Computed values

crystal & space group & case & theory & remark & result & observed \\
\hline
zinc-blende InP & F-43m & - & PET-OMat-S (machine-learned potential) & - & atomic volume 26.5 Å³/atom & volume = 25.41 Å³/atom (diffraction) \\
B-type Sc$_2$O$_3$ & - & [001] axis strained uniaxially by +0.75% & PET-OMAD-S (machine-learned potential) & - & total energy per atom referenced to zero strain 0.574 meV per atom; uniaxial stress σ (positive in tension) 2.228 GPa & - \\
HfNi & P2$_1$/m, #11 & - & PBEsol & - & DOS near E$_F$ (about ±0.2 eV) 0.629 states/eV per atom; average Fermi velocity 3.111 10⁵ m/s & - \\
3R-AlCuO$_2$ & - & -3% (11-20) biaxial strain & mBJ & - & computed E$_g$ 2.45 eV & - \\
Rh$_3$Ru & P-6m2, #187 & - & SevenNet-0 (machine-learned potential) & without LO-TO splitting & highest-frequency Γ mode without LO–TO splitting 217 1/cm & - \\
MoN & P63/mmc & - & PBEsol+DMFT & - & maximum dynamically screened moment of a d shell in the paramagnetic state 0.064 μ_B; largest equal-time local magnetic moment of any d shell 1.669 μ_B; quasiparticle mass renormalization 1.111 & - \\
Cu$_3$Nb & P4/nmm, #129 & - & PET-OMat-S (machine-learned potential) & - & bulk modulus B 147 GPa & - \\
α-Ta$_2$C & - & - & r2SCAN & - & DOS near E$_F$ (about ±0.2 eV) 0.232 states/eV per atom; isotropically averaged Drude plasma energy 3.806 eV; ħω_p,ab 3.662 eV; c-axis Drude plasma frequency 4.079 eV; orientation-averaged ρλ product 22.46 10⁻¹⁶ Ω m²; ρλ figure of merit for basal-plane transport 24.10 10⁻¹⁶ Ω m² & - \\
ordered TiNiGe$_{0.5}$Si$_{0.5}$ & P4mm, #99 & - & r2SCAN-L & - & DOS near E$_F$ (about ±0.2 eV) 0.498 states/eV per atom & - \\
CSi3 & C2/m & - & GFN1-xTB (tight binding) & - & atomic volume 16.5 Å³/atom & - \\
ordered Ge$_{0.5}$Si$_{0.5}$C & P-4m2, #115 & 5 GPa & HSE06 & - & computed lowest direct bandgap 2.669 eV & - \\
SnPt$_2$Co & P4/mmm, #123 & - & MVS & not the ground state & net magnetization 0.47 Bohr magnetons per atom & - \\